1. NaCl-type SnS: PBEsol volume 23.6 Å³/atom; vs observed: volume = 24.39 Å³/atom (diffraction)
2. HfTaNb2N4 (P3m1): PET-MAD-S 1.6 (machine-learned potential) lowest optical phonon at the zone centre (negative if imaginary) 100.9 cm⁻¹
3. ZrPtS4 (P2/m): PBE+D3(BJ) theoretical band gap 0.59 eV
4. NaSrCrO3 (Cmce): r2SCAN net magnetic moment 0.50 μB/atom
5. Co2Ni3Si10 (Immm), +3% [100] uniaxial strain: r2SCAN (remark: doubtful: the average over energy may be far from the value at the Fermi level itself, and can even change the other way) density of states within about 0.4 eV of the Fermi level 0.157 states/eV per atom
6. Pd6GeSi2 (P-6), -0.75% uniaxial strain along [0001]: PBE lattice constant a 6.640 Å, lattice constant c 3.477 Å, density 9.597 g/cm³, mean distance to the nearest neighbour 2.500 Å, shortest distance from Pd to its first shell of neighbours 2.452 Å, longest distance from Pd to its first shell of neighbours 2.950 Å
7. Na3InF6 (P21/c): PBE formation energy -2.79 eV/atom
8. Na2SrCdSb2 (Pmc2_1): PBEsol elastic Debye temperature 196.2 K
9. ScIn3O6 (Cm): PBEsol density 6.244 g/cm³, mean distance to the nearest neighbour 2.073 Å, lattice constant a 12.09 Å, lattice constant b 3.261 Å, lattice constant c 6.824 Å, β of the conventional cell 106.4 °
10. 6H-SiC, under biaxial strain of +2.4% in the (11-20) plane: PBEsol strain normal to the (11-20) plane -0.701 %
11. Cd4Hg2SeS5 (P3m1), +3% biaxial strain in the (11-20) plane: HSEsol (remark: doubtful: it includes the strain energy of another functional's geometry) energy relative to the unstrained cell 15.67 meV/atom
12. Pb2HfTiO6 (Amm2): PBEsol (remark: doubtful) lattice constant c 8.303 Å